PET-OMat-S (machine-learned potential) predicts that Ni3Fe in P63/mmc has a GH of 89.94 GPa, an aggregate Young's modulus Y (VRH) of 230.8 GPa, a total energy with respect to the Pm-3m structure of 7.26 meV/atom, a Poisson's ratio from the Hill-averaged bulk and shear moduli of 0.283, a longitudinal wave speed cL in a polycrystal of 5.827 km s⁻¹ and a transverse sound velocity vt of the polycrystalline aggregate of 3.206 km s⁻¹.
r²SCAN gives Pb3SeTe2 in Cmmm (4 GPa) a DOS within ~0.2 eV of EF of 0.473 states/eV per atom.
SevenNet-0 (machine-learned potential) gives Zr4TiIn5 in P4/mmm a bulk modulus B0 of 94 GPa.
GGA-PBEsol predicts that MgSnO3 (magnesium metastannate) in R32 has a formation enthalpy of -2.19 eV/atom.
CHGNet 0.3.0 (machine-learned potential) predicts that Fe2CoMn3 in P2/m ((010) plane strained biaxially by -1.5%) has a strain energy of 4.180 meV/atom and an average in-plane normal stress (+ tensile, − compressive) of -4.105 GPa.
GGA-PBEsol gives Sr3Ta2TiO9 in P-3m1 a formation enthalpy of -3.10 eV/atom.
TASK predicts that SnPbSeTe in P4/nmm ((001) plane strained biaxially by -1.5%) has a 50th-percentile optical transition energy of 2.152 eV.
r²SCAN+D3(BJ) gives TaWS4 in P-6m2 a DOS within ~0.2 eV of EF of 0.388 states/eV per atom.
HSE06+D3(BJ) predicts that MgAl2SiO6 in P-3m1 has a calculated Eg (direct) of 3.242 eV and a 50th-percentile optical transition energy of 14.20 eV.
PET-OMat-S (machine-learned potential) predicts that Mg2Ga in P-62c (8 GPa) (remark: doubtful) has a volume of 17.6 Å3/atom. In the lab, Mg2Ga (P-62c) at ambient pressure shows a volume of 20.15 Å³/atom (diffraction).
r²SCAN-L predicts that Nb4ReMo in Cmmm (at 3 GPa) has a DOS within ~0.2 eV of EF of 0.584 states/eV per atom.
HSE gives ordered CdMo0.5W0.5O4 in I-4 a calculated Eg (direct) of 4.244 eV.